DFT results

When Na4TaNb3N8 (#81) is calculated with r2SCAN meta-GGA (remark: doubtful), the hole mass (harmonic mean over directions) is 1.550 m_e.
We ran AM05 on Sr2ZrIrO6 (C2/m) and found that its magnetic moment is 0.07 μB/atom.
When Ca3PbSe4 (#123) is calculated with DFT (PBEsol), the volume is 26.3 Å³/atom.
We ran r2SCAN meta-GGA on YAlCO (#166) (under uniaxial strain of -1.6% in the [11-20] direction) and found that its volume is 13.2 Å³/atom.
We ran SevenNet-0 (machine-learned potential) on Ba2RuMgN (P4/mmm) and found that its elastic constant C44 is 10.77 GPa, its Poisson's ratio (Hill average) is 0.338, its longitudinal speed of sound in a polycrystal is 3.730 km/s, its transverse speed of sound in a polycrystal is 1.846 km/s and its elastic Debye temperature is 201.1 K.
We ran DFT (PBEsol) on Cu3AsCl3 (#6) and found that its volume is 20.6 Å³/atom.
When CdHg2S2Se (R3m) (-0.75% biaxial strain in the (0001) plane) is calculated with HSE06 hybrid DFT, the volume is 26.8 Å³/atom.
We ran DFT (PBEsol) on Pb4Sn2STe5 (#156) and found that its lowest optical phonon at the zone centre (negative if imaginary) is 21.03 cm⁻¹.
When VFeCoNi (#47) (under 3 GPa) is calculated with DFT (PBEsol) (remark: doubtful), the volume is 10.6 Å³/atom.
When Zr3P4 (#220) is calculated with SevenNet-l3i5 (machine-learned potential), the lowest optical phonon at the zone centre (negative if imaginary) is 87.13 cm⁻¹.
When beta-SnS (#63) (+2% (010) biaxial strain) is calculated with r2SCAN meta-GGA, the longest distance from Sn to its first shell of neighbours is 2.960 Å and the strain normal to the (010) plane is -0.787 %.
When CdZn4S2Se3 (#119) is calculated with r2SCAN-L, the hole mass (harmonic mean over directions) is 0.334 m_e.
We ran r2SCAN meta-GGA on MnFe5Pd2 (#47) and found that its magnetic moment is 2.40 μB/atom.
We ran PBEsol+U on CmCl3 (#176) (strained +1.2% in shear between [11-20] and [1-100]) and found that its largest spin moment on one atom is 6.770 μB, its energy relative to the unstrained cell is 0.194 meV/atom and its shear stress is 0.207 GPa.
We ran LAK on WO3 (#113) (under uniaxial strain of -0.8% in the [001] direction) (remark: doubtful) and found that its hole mass (harmonic mean over directions) is 1.684 m_e.
We ran WC on Ti5Ga2N3 (R-3m) (at 6 GPa) and found that its density of states within about 0.2 eV of the Fermi level is 0.501 states/eV per atom.
We ran HSE06 hybrid DFT on YPdAu4 (F-43m) and found that its formation energy is -0.53 eV/atom.
We ran SevenNet-0 (machine-learned potential) on Ni5GaAs (#123) and found that its formation energy is -0.29 eV/atom.
When Zr4PtCu (I422) is calculated with BEEF-vdW, the density of states within about 0.2 eV of the Fermi level is 1.117 states/eV per atom.
When GaBiSe2 (#166) is calculated with r2SCAN meta-GGA, the volume is 26.3 Å³/atom.
In experiments on unstrained NbNi3 (D022, I4/mmm), a = 3.62, c = 7.41 Å. We ran r2SCAN meta-GGA on γ''-NbNi3 (-0.75% (001) biaxial strain) and found that its lattice constant a is 3.578 Å, its lattice constant c is 7.476 Å, its density is 9.333 g/cm³, its mean distance to the nearest neighbour is 2.530 Å, its shortest distance from Ni to its first shell of neighbours is 2.530 Å and its longest distance from Ni to its first shell of neighbours is 2.587 Å.
We ran HSE06 hybrid DFT on Sr2Co2GeSi (#99) and found that its calculated band gap is 0.00 eV.
When RbKSc2S4 (#187) is calculated with DFT (PBEsol), the electron effective mass is 0.66 m_e.
When In3AuO6 (#2) (under 2 GPa) is calculated with r2SCAN meta-GGA (remark: doubtful: two programs disagree under PBEsol), the lattice constant c is 6.946 Å.
We ran DFT-LDA on C12H16CdN2S8 (#12) (-0.8% (010) biaxial strain) (remark: doubtful) and found that its hole mass (harmonic mean over directions) is 2.943 m_e.
In the lab, C36H22Br3N10 (P-1) at ambient pressure shows a volume of 12.88 Å³/atom (293 K, diffraction). When C36H22Br3N10 (#2) (under 0.5 GPa) is calculated with rVV10, the volume is 11.3 Å³/atom.
Experiment gives GaSe (P63/mmc) a smallest direct gap of 1.97 eV (powder, diffuse reflectance). We ran DFT-LDA on 2H beta-GaSe and found that its calculated smallest direct gap is 0.824 eV.
When SnSe2 (#194) is calculated with HSE06 hybrid DFT (remark: doubtful), the density of states within about 0.2 eV of the Fermi level is 0.253 states/eV per atom.
We ran MN15-L on Fe7Sn (I4/mmm) (-3% uniaxial strain along [001]) and found that its density of states within about 0.2 eV of the Fermi level is 0.505 states/eV per atom, its spin polarisation near the Fermi level is -45.49 % and its largest spin moment on one atom is 2.833 μB.
When FeMnO3 (#11) is calculated with r2SCAN meta-GGA, the volume is 10.3 Å³/atom.
We ran DFT-LDA on Nb4P5 (I4/m) (+1% biaxial strain in the (001) plane) and found that its density of states within about 0.2 eV of the Fermi level is 0.561 states/eV per atom.
When TiCo4Ge3 (#139) is calculated with rMS-RPBEl, the calculated band gap is 0.00 eV.